DFT results

Compound & Space group & System & observed & Functional & Remark & Result \\
\hline
ferroelectric LiNbO3 & R3c & +0.75% biaxial strain in the (0001) plane & - & PBE & - & hole mass (harmonic mean over directions) 2.131 m_e; energy relative to the unstrained cell 0.663 meV/atom; mean in-plane stress, positive in tension 1.519 GPa \\
Bi2O2Se & I4/mmm & +1.6% biaxial strain in the (001) plane, other dimensions held & - & PBEsol & - & energy relative to the unstrained cell 6.246 meV/atom; mean in-plane stress, positive in tension 3.570 GPa \\
CdZnTe2 & P-4m2, no. 115 & (110) in-plane biaxial strain of +2.4%, no out-of-plane cell relaxation & - & PET-OMat-S (machine-learned potential) & without LO-TO splitting & top optical phonon 152 cm-1 \\
Ga3SbPAs & P3m1, no. 156 & - & - & PET-OMAD-S (machine-learned potential) & - & volume 23.6 Å³/atom \\
W2Mn3Si & P63/mmc & -3.6% uniaxial strain along [0001] & - & AM05 & - & net moment 0.60 μB/atom \\
wurtzite CdTe & - & under biaxial strain of +1% in the (11-20) plane & unstrained CdTe (F-43m): volume = 34.01 Å³/atom (diffraction) & bond-order (force field) & - & volume 34.5 Å³/atom \\
W2Mo2S7Se & Pm & -1.5% biaxial strain in the (001) plane & - & PBE+D3(BJ) & doubtful & mean electron mass 0.59 m_e \\
Sm2Fe8Co13B6 & Fm-3m, no. 225 & - & - & PBE & - & lattice constant a 10.78 Å \\
Zn2SSe & P3m1, no. 156 & under biaxial strain of -0.8% in the (0001) plane & - & r2SCAN & - & lattice constant a 3.870 Å; lattice constant c 12.88 Å; density 4.807 g/cm³; mean distance to the nearest neighbour 2.366 Å; shortest distance from Se to its first shell of neighbours 2.410 Å; longest distance from Se to its first shell of neighbours 2.454 Å \\
TiRuWN3 & Pm, no. 6 & - & - & r2SCAN & - & energy of formation -0.57 eV/atom \\
BaPt5 & P6/mmm & - & - & PBEsol & - & volume 19.0 Å³/atom \\
BiTaTe4 & P-6m2, no. 187 & -1.5% uniaxial deformation along [11-20] & - & rev-vdW-DF2 & - & lattice constant c 14.74 Å; density 8.368 g/cm³; mean distance to the nearest neighbour 2.974 Å; shortest distance from Bi to its first shell of neighbours 3.134 Å; longest distance from Bi to its first shell of neighbours 3.147 Å; mean transverse strain 0.384 % \\